| Compound | Symmetry | System | Method | Remark | Result | expt. |
|---|---|---|---|---|---|---|
| ordered In$_{0.5}$Al$_{0.5}$S | I4/mcm | - | r2SCAN meta-GGA | - | density of states within about 0.2 eV of the Fermi energy 0.035 states/eV per atom; G$_{VRH}$ 28.08 GPa; E$_{Hill}$ 68.63 GPa; C$_{11}$ 73.04 GPa; C$_{12}$ 23.81 GPa; C$_{13}$ 12.83 GPa | - |
| Mo$_{3}$Ag | Immm | - | DFT (PBEsol) | - | ΔE$_{f}$ 0.43 eV per atom | - |
| NiAs-type niobium monosulfide | - | +2% uniaxial deformation along [1$\bar{1}$00] | MACE-MPA-0 (machine-learned potential) | - | average volume per atom 15.8 A^3/atom | unstrained NbS (P63/mmc): volume 15.42 Å³/atom (diffraction) |
| Zr$_{4}$PtCu | Cmmm | - | DFT (PBEsol) | - | K$_{0}$ 135 GPa | - |
| Fr$_{2}$CuAgS$_{3}$O | Cm | - | HISS | - | electron band mass 0.77 m_0 | - |
| Ag$_{3}$AlGa$_{2}$O$_{6}$ | C2/m | +1% uniaxial deformation along [001] | r2SCAN meta-GGA | - | static dielectric constant 10.5 | - |
| YScIn2N4 | R3m | - | PET-OMat-S (machine-learned potential) | - | average volume per atom 13.1 A^3/atom | - |
| monoclinic fergusonite lutetium niobate | - | +0.8% uniaxial deformation along [100] | MACE-MPA-0+D3(BJ) (machine-learned potential) | - | average volume per atom 11.9 A^3/atom | - |
| In7Sn2 | P-31m | -0.8% biaxial strain in the (11-20) plane | r2SCAN+SOC | - | E$_{strained}$ − E$_{unstrained}$ 0.592 meV per atom; average in-plane stress (σ$_{xx}$ + σ$_{yy}$)/2 (tensile > 0) -0.537 GPa | - |
| La$_{2}$Pd$_{2}$PBiO$_{2}$ | P4mm | under 2.5 GPa | PET-OMAD-S (machine-learned potential) | - | average volume per atom 18.4 A^3/atom | - |
| germanium | Pbam | - | PET-OMAD-S (machine-learned potential) | - | average volume per atom 23.8 A^3/atom | Ge (Fd-3m): volume 22.64 Å³/atom (298 K, diffraction) |
| KSbO$_{2}$ | C2/c | - | HSE06 hybrid DFT | - | calculated E$_{g}$^dir 3.028 eV | - |
| Pd$_{6}$CuAu$_{2}$Zn$_{3}$ | Cmmm | under 20 GPa | PET-OMat-S (machine-learned potential) | - | average volume per atom 13.6 A^3/atom | - |
| Zn$_{2}$OS | I$\bar{4}$2d | - | DFT-LDA | - | K$_{0}$ 117 GPa | - |
| PbSbO$_{2}$I | P2$_{1}$/m | - | mBEEF | - | electron band mass 0.66 m_0 | - |
| 4H-SiC | P63mc | at 10 GPa | HSE06 hybrid DFT | - | calculated E$_{g}$^dir 4.435 eV | SiC (cubic, F-43m) at ambient pressure: smallest direct gap 6.0 eV (300 K) |
| L12-ordered Fe$_{3}$Pt | - | (110) biaxial strain, ε = -2.4% | DFT (PBEsol) | - | magnetic moment 1.93 μB per atom | unstrained Fe3Pt (Cu3Au type, Pm-3m): saturation moment per atom 2.24 μB (0 K, ordered state) |
| NiCu$_{2}$Sn$_{2}$ | P$\bar{6}$m2 | under +1.2% shear between [1$\bar{1}$00] and [0001] | r2SCAN meta-GGA | without LO-TO splitting | highest-frequency Γ mode without LO–TO splitting 244 cm-1 | - |
| ZnCd$_{3}$Hg$_{2}$Se$_{4}$Te$_{2}$ | Cm | - | Stillinger-Weber (force field) | - | transverse elastic wave velocity in the polycrystal 1.842 km s⁻¹; elastic-constant Debye temperature T$_{D}$ 200.3 K | - |
| CsKAg2Te2 | P-3m1 | - | DFT-LDA | - | calculated band-gap energy 0.29 eV | - |
| ScPdCdZn | F$\bar{4}$3m | - | HSE06 hybrid DFT | - | softest optical mode frequency at q = 0 (negative if unstable) 78.38 cm-1 | - |
| ordered CaZnSi$_{0.5}$Ge$_{0.5}$ | P$\bar{6}$m2 | - | WC | - | density of states within about 0.2 eV of the Fermi energy 0.217 states/eV per atom | - |
| B11 TiAg | P4/nmm | under uniaxial strain of +2.4% in the [110] direction, other dimensions fixed | HSE06 hybrid DFT | - | softest optical mode frequency at q = 0 (negative if unstable) 82.60 cm-1 | - |
| YSi2TaO8 | I-4 | - | PBE0 | - | calculated E$_{g}$^dir 5.897 eV | - |
| NbOCl$_{2}$Br | C2/m | under 8 GPa | HSE06+D3(BJ) | - | softest optical mode frequency at q = 0 (negative if unstable) -46.77 cm-1 | - |
| Cs$_{3}$O$_{4}$F | I4/mmm | - | r2SCAN meta-GGA | - | ρ 4.130 g/cm^3; avg. NN distance r$_{NN}$ 2.124 Å; unit cell dimension a 4.326 Å; c 20.70 Å; average Cs-site bond length (first coordination sphere) 3.101 Å | - |
| KLi$_{2}$VO$_{4}$ | I$\bar{4}$2m | under 2.5 GPa | DFT-LDA | - | calculated band-gap energy 3.72 eV | - |
| FeSi-type RuSi | P213 | +1.5% uniaxial strain along [001] | DFT-LDA | doubtful: the gap is so narrow that the bands may be crossed or inverted | calculated E$_{g}$^dir 0.317 eV | unstrained RuSi (P213): band gap 0.31 eV (activated resistivity) |
| GaB$_{3}$Sb$_{2}$As$_{2}$ | Cm | - | PET-OMAD-S (machine-learned potential) | without LO-TO splitting | highest-frequency Γ mode without LO–TO splitting 627 cm-1 | - |
| Mg$_{2}$NiCu | Fm$\bar{3}$m | - | EAM (force field) | - | softest optical mode frequency at q = 0 (negative if unstable) 140.8 cm-1 | - |
| Ga$_{2}$Al$_{2}$N$_{3}$As | P3m1 | under 20 GPa | PET-MAD-S 1.6 (machine-learned potential) | without LO-TO splitting | highest-frequency Γ mode without LO–TO splitting 779 cm-1 | - |
| HfNb$_{2}$O$_{7}$ | Pa$\bar{3}$ | under 4 GPa | r2SCAN meta-GGA | - | static dielectric constant 11.1 | - |